{"formula": "MgZn3O4", "sg": "Cmmm, no. 65", "case": "neutral missing O atom (next to 1 Mg and 5 Zn), cell size N_atoms = 32", "measured": "Mg0.25Zn0.75O (alloy, wurtzite, P63mc): band gap 3.8 eV (film, 300 K, optical absorption)", "xc": "DD-RSH-CAM", "calculated largest eigenvalue gap in the neighborhood of the Fermi level [eV]": 2.964, "calculated E_gap (HOMO-LUMO) [eV]": 2.964}
{"formula": "Sr2Pb4TeSe5", "sg": "C2/m", "xc": "HSE", "average volume per atom [Å³ per atom]": 30.9}
{"formula": "AuAl", "sg": "I4/mcm, no. 140", "case": "Ni on the Al site, 1 out of 16", "xc": "WC", "DOS near EF (about ±0.4 eV) [states/eV per atom]": 0.319}
{"formula": "NbFeIr2", "sg": "P4/mmm, no. 123", "xc": "PBEsol+DMFT", "largest long-lived d-shell local moment in the paramagnetic state [Bohr magnetons]": 0.851, "max. d-shell μ_inst [Bohr magnetons]": 1.968}
{"formula": "Y2Sc4As3Te3", "sg": "P-1, no. 2", "xc": "MACE-MPA-0 (machine-learned potential)", "average volume per atom [Å³ per atom]": 24.4}
{"formula": "VMoO5", "sg": "P4/n, no. 85", "case": "Fe on the Mo site, 1 out of 4", "xc": "HSE", "net magnetic moment of the simulation cell (spin only) [Bohr magnetons]": 4, "highest spin magnetic moment among all atomic sites [Bohr magnetons]": 3.809}
{"formula": "Zr4Bi3", "sg": "I-43d, no. 220", "case": "Sb on the Bi site, 1 out of 12", "xc": "PET-MAD-S 1.6 (machine-learned potential)", "energy of substitution [eV]": -0.85}
{"formula": "Ru3Rh", "sg": "Imm2, no. 44", "case": "(100)-oriented surface, 4.0-Å-thick slab", "xc": "HSE", "DOS near EF (about ±0.2 eV) [states/eV per atom]": 0.999}